{"compound": "rhombohedral graphite (C)", "space_group": "R-3m", "system": "started as C2/m", "experimental value": "C (Fd-3m): shear modulus 534 GPa; C (diamond, Fd-3m): Young's modulus 1200 GPa (approximate value), Poisson's ratio 0.07 (indenter)", "method": "optB88-vdW", "GH [GPa]": 118.1, "isotropic Young's modulus in the Voigt–Reuss–Hill (VRH) scheme [GPa]": 286.4, "E − E(P63/mmc) [meV atom⁻¹]": -0.09, "Poisson's ratio (Voigt–Reuss–Hill average)": 0.212}
{"compound": "Ge1 N3 O2 Y3", "space_group": "Fmm2", "method": "r2SCAN meta-GGA", "directional harmonic mean hole mass ⟨1/mh*⟩⁻¹ [mₑ]": 0.977}
{"compound": "Hf1 N8 Si5", "space_group": "Pm", "method": "DFT (PBEsol)", "effective mass of electrons [mₑ]": 0.91}
{"compound": "Ca2 Hf1 O6 Zr1", "space_group": "Fm-3m", "method": "MACE-MPA-0 (machine-learned potential)", "V/N [Å^3/atom]": 14.1}